Crystal & Space group & System & Method & Remark & Result & measured \\
\hline
tetragonal Zn$_5$SeTe$_4$ & #82 & - & SevenNet-0 (machine-learned potential) & - & bulk modulus 43 GPa & - \\
CsLiSn4Cl10 & I422 & - & r²SCAN & - & density 3.518 g/cm³; mean distance to the nearest neighbour 2.721 Å; lattice constant a 7.955 Å; lattice constant c 14.46 Å; mean distance from the Cs site to its 10 nearest neighbours 3.541 Å & - \\
monoclinic MgCd$_3$ZnS$_3$Se$_2$ & #8 & Cm configuration, 42% heteroatomic pairs & PBEsol & doubtful: it relaxed to a cell whose proportions differ from the given one's by over 8% & energy relative to the Cm order with 37% unlike pairs -11.65 meV/atom & - \\
AlPt2Cu5 & C2/m & - & PBEsol & - & energy of formation -0.30 eV/atom & - \\
monoclinic ZnWSe$_4$ & #15 & - & r²SCAN+rVV10 & - & density of states within about 0.4 eV of the Fermi level 0.230 states/eV per atom & - \\
Pb2Zn2SeTe3 & P-4m2 & - & r²SCAN & - & volume 34.7 Å³/atom & - \\
tetragonal BaV$_2$HfO$_6$ & #123 & - & r²SCAN-L & - & net moment 0.40 μB/atom & - \\
orthorhombic Hf$_4$MnRu & #59 & - & r²SCAN & - & density 13.26 g/cm³; mean distance to the nearest neighbour 2.665 Å; lattice constant a 3.247 Å; lattice constant b 4.736 Å; lattice constant c 14.18 Å; mean distance from the Hf site to its first shell of neighbours 3.056 Å & - \\
tetragonal Rb$_2$CuAuI$_6$ & #139 & - & PBEsol & doubtful & mean electronic relative permittivity 12.72; long-wavelength refractive index (mean over directions) 3.567 & - \\
TaSn2Se4Te2 & P3m1 & - & rev-vdW-DF2 & - & energy of formation -0.18 eV/atom & - \\
NiAs-type MgTe & P63/mmc & -1% uniaxial strain along [11-20] & HSE06 & - & volume 25.9 Å³/atom & unstrained MgTe (P63mc): volume 32.42 Å³/atom (diffraction) \\
cubic ScAlBr$_6$ & #225 & cell parameters taken from ScGaBr$_6$ & LDA & - & mean electron mass 0.56 m_e & - \\